Calculated properties

Q: What does PET-OMat-S (machine-learned potential) give for tetragonal Au2ZnCl4 (I-42m)?
A: The volume is 29 Å³ per atom.

Q: What does GGA-PBEsol give for tetragonal Ba2SrCaCd (P4/mmm)?
A: The volume is 52 Å³ per atom.

Task: estimate the r²SCAN result for tetragonal FePt2Ni (P4/mmm).
Answer: volume 14 Å³ per atom

Q: What does optB88-vdW give for rhombohedral Ca2LaNbO6 (R3) (under 8 GPa)?
A: The volume is 14 Å³ per atom.

Task: estimate the PET-MAD-S 1.6 (machine-learned potential) result for trigonal Cs2KI3 (P-3m1).
Answer: volume 53 Å³ per atom

Q: What does PET-OMAD-S (machine-learned potential) give for TiCu3 (Pmmn) (-1% uniaxial strain along [010])?
A: The volume is 12 Å³ per atom.

Q: What does r2SCAN+SOC give for orthorhombic Ir3Au (Cmmm)?
A: The volume is 15 Å³ per atom.

Task: estimate the PET-OMAD-S (machine-learned potential) result for Cs2PtCl2Br2 (Pmm2).
Answer: volume 38 Å³ per atom

Task: estimate the r2SCAN+D4 result for hexagonal CaCdOSe (P6_3mc).
Answer: volume 21 Å³ per atom

Q: What does r²SCAN give for Gd5ScTeO12 (P1)?
A: The volume is 14 Å³ per atom.

Task: estimate the r²SCAN result for tetragonal Ba2AgCuTe2F2 (P-4m2) (under 1 GPa).
Answer: volume 24 Å³ per atom

Task: estimate the MS0 result for Rb3BAs2 (C2/c) (at 4.5 GPa).
Answer: volume 30 Å³ per atom
When Rb3BAs2 (C2/c) at ambient pressure is measured, the volume is 34.62 Å³/atom (diffraction).

Q: What does r2SCAN-L give for tetragonal CdZnO2 (P-4m2)?
A: The volume is 14 Å³ per atom.

Q: What does HSEsol give for HfRuCoAl (F-43m)?
A: The volume is 14 Å³ per atom.

Task: estimate the r²SCAN result for HfCuAg (I4mm).
Answer: volume 17 Å³ per atom

Q: What does GGA-PBEsol give for trigonal BaSbAsO6 (P312) (under 16 GPa)?
A: The volume is 13 Å³ per atom.